DFT results

monoclinic Cd5Hg2ZnSe8 (Cm) by PET-OMat-S (machine-learned potential) → Hill shear modulus 15.61 GPa, polycrystalline Young's modulus (Hill) 41.93 GPa, Hill-averaged Poisson ratio 0.343
tetragonal HfZrGe2O8 (I-4m2), Al replacing Ge (site 1 of 2), 1 in 6 by GGA-PBEsol → highest spin magnetic moment among all atomic sites 0.117 μ_B
monoclinic Sn2SiGe5 (Cm) by r²SCAN → DOS within ~0.4 eV of EF 0.062 states/eV per atom
Bi2Sb2Se3Te3, sheet by WC (remark: doubtful) → E_vac − E_VBM 5.6 eV
orthorhombic ditantalum pentoxide (Cmmm), under -1% of biaxial strain in the (001) plane by LDA → calculated largest energy gap near the Fermi level 2.122 eV, calculated occupied-unoccupied gap 2.122 eV; vs experimental value: unstrained Ta2O5 (phase not stated): band gap 3.9 eV
Ta2AsP (P-6m2), (11-20) surface, 6.6 Å film by AM05 → E_vac − EF 4.3 eV
orthorhombic Pb3SSeTe (Imm2) by PET-OMat-S (machine-learned potential) → formation energy per atom -0.5 eV per atom
orthorhombic Sc2TaNbO8 (Cmmm), (010) surface, 10.4 Å film by GGA-PBE → E_vac − E_VBM 7.0 eV
tolbachite (CuCl2) (C2/m), sheet, 1 layer by PBE+D3(BJ) → highest spin magnetic moment among all atomic sites 0.511 μ_B
orthorhombic HfTiSi2 (Pmc21), neutral Ti vacancy defect, 32-atom cell, from the pure elements by GGA-PBE (remark: doubtful: it includes the strain energy of another functional's geometry) → ΔEf 3.4 eV
TiVGeSi3 (C2), (100) surface, 4.1 Å film by GGA-PBEsol → E_vac − EF 4.4 eV
trigonal magnesium aluminium hydride (P-3m1), two-dimensional crystal, 3 layers by r²SCAN → E_vac − E_VBM 8.1 eV
monoclinic Ti2W2Cu (Cm), neutral W vacancy defect (site 2 of 2), 25-atom cell, from the pure elements by GGA-PBEsol → ΔEf 2.1 eV
trigonal Ga2CO (P3m1), (11-20) surface, 5.0 Å film by r²SCAN (remark: doubtful: it includes the strain energy of another functional's geometry) → E_surf 1.4 J/m2
tetragonal GaB2P3 (I-4m2), Si replacing P (next to 2 B), 1 in 15 by GGA-PBE → substitution energy E_sub 1.0 eV
monoclinic gallium sesquiselenide, neutral H interstitial, 30-atom cell, Se-rich by GGA-PBEsol (remark: doubtful: it includes the strain energy of another functional's geometry) → ΔEf 1.0 eV
VNb2TaO8 (Cmm2), neutral Nb vacancy (site 2 of 2), 24-atom cell by GGA-PBEsol → DOS within ~0.4 eV of EF 0.299 states/eV per atom, spin polarization ratio near the Fermi energy 40.64 %, net spin magnetization integrated over the cell 2.905 μ_B, highest spin magnetic moment among all atomic sites 0.697 μ_B
triclinic Ir4Pd2ZnCuB4 (P1) by GGA-PBE → mean Zn–neighbor distance (3 nearest neighbors) 2.482 Å
rhombohedral Ru2N (R-3m), (11-20) surface, 5.4 Å film by WC → DOS within ~0.2 eV of EF 0.779 states/eV per atom
Al2SeS (P63mc), sheet, 2 layers by PBE+D3 (remark: doubtful) → E_vac − E_VBM 5.8 eV
orthorhombic TiGeSi (F222), (110) surface, 4.3 Å film by GGA-PBE (remark: doubtful) → DOS within ~0.2 eV of EF 0.476 states/eV per atom
CuH2 (P42/mnm), (100) surface, 12.5 Å film by MS2 → DOS within ~0.2 eV of EF 0.145 states/eV per atom
rhombohedral ZnInAlO4 (R3m), neutral Al vacancy defect, 49-atom cell by GGA-PBEsol → calculated largest energy gap near the Fermi level 1.707 eV, calculated occupied-unoccupied gap 0.000 eV
skippenite (Bi2Se2Te) (R-3m), sheet, 2 layers by r2SCAN+D4 → calculated band-gap energy 1.1 eV; vs experimental value: bulk Bi2Se2Te (alloy, R-3m): band gap 0.25 eV (ARPES at 10-80 K)